Computed values

According to r²SCAN, AgLiGe (P63/mmc) has a bulk modulus B_0 of 65 GPa.
According to GGA-PBEsol, TiZr2HfN4 (I-4m2) has a bulk modulus B_0 of 276 GPa.
At the GGA-PBEsol level, ordered Zn0.25Cd0.75Te (P-43m) shows a bulk modulus B_0 of 44 GPa.
As measured, TaC (Fm-3m) has a bulk modulus of 344 GPa (room-temperature experiment of Brown et al. 1966). At the LDA level, rock-salt TaC (Fm-3m) shows a bulk modulus B_0 of 359 GPa.
At the GGA-PBEsol level, ZrSiC2 (P3m1) shows a bulk modulus B_0 of 165 GPa.
At the PET-OMat-S (machine-learned potential) level, ordered Sc0.5In0.5N (P3m1) shows a bulk modulus B_0 of 122 GPa.
According to PET-OMAD-S (machine-learned potential), YGaN2 (P-4m2) has a bulk modulus B_0 of 136 GPa.
According to PET-OMAD-S (machine-learned potential), ZrSi2-type HfSi2 has a bulk modulus B_0 of 133 GPa.
At the GGA-PBEsol level, Ta2HfC3 (I4/mmm) shows a bulk modulus B_0 of 315 GPa.
Measurements on Au (Fm-3m) find a bulk modulus of 173.2 GPa (300 K). According to GGA-PBEsol, fcc Au has a bulk modulus B_0 of 176 GPa.
According to GGA-PBEsol, Y3LiNa2S6 (C2/m) has a bulk modulus B_0 of 49 GPa.
According to GGA-PBEsol, B4PN3 (Cm) has a bulk modulus B_0 of 285 GPa.
According to GGA-PBEsol, In2BPAs2 (I-4m2) has a bulk modulus B_0 of 75 GPa.
In the lab, unstrained GaSb (F-43m) shows a bulk modulus of 56 GPa (polycrystal, 298 K). According to GGA-PBEsol, cubic GaSb (-0.75% isotropic strain within the (110) plane) has a bulk modulus B_0 of 55 GPa.
At the GGA-PBEsol level, B2AsSb (P-4m2) shows a bulk modulus B_0 of 120 GPa.
At the LDA level, Cs3KH4 (Pm-3m) shows a bulk modulus B_0 of 13 GPa.
According to r²SCAN, Cu2AlPt (I-4m2) has a bulk modulus B_0 of 183 GPa.
In the lab, TlI (Cmcm) shows a bulk modulus of 17.1 GPa. At the GGA-PBE level, TlI (Fm-3m) shows a bulk modulus B_0 of 14 GPa.
In the lab, SiO2 (amorphous, fused silica) shows a bulk modulus of 38 GPa. At the GGA-PBEsol level, beta-cristobalite SiO2 (I-42d) shows a bulk modulus B_0 of 21 GPa.
According to GGA-PBEsol, Cd2HgS3 (P3m1) has a bulk modulus B_0 of 61 GPa.
At the GGA-PBEsol level, SrNi2Ge2 (I4/mmm) shows a bulk modulus B_0 of 81 GPa.
According to GGA-PBEsol, ordered Ga0.5Al0.5P (P3m1) has a bulk modulus B_0 of 86 GPa.
At the GGA-PBE level, WNb (Pm-3m) shows a bulk modulus B_0 of 235 GPa.
According to GFN1-xTB (tight binding), GaAl2P2As (I-4m2) has a bulk modulus B_0 of 68 GPa.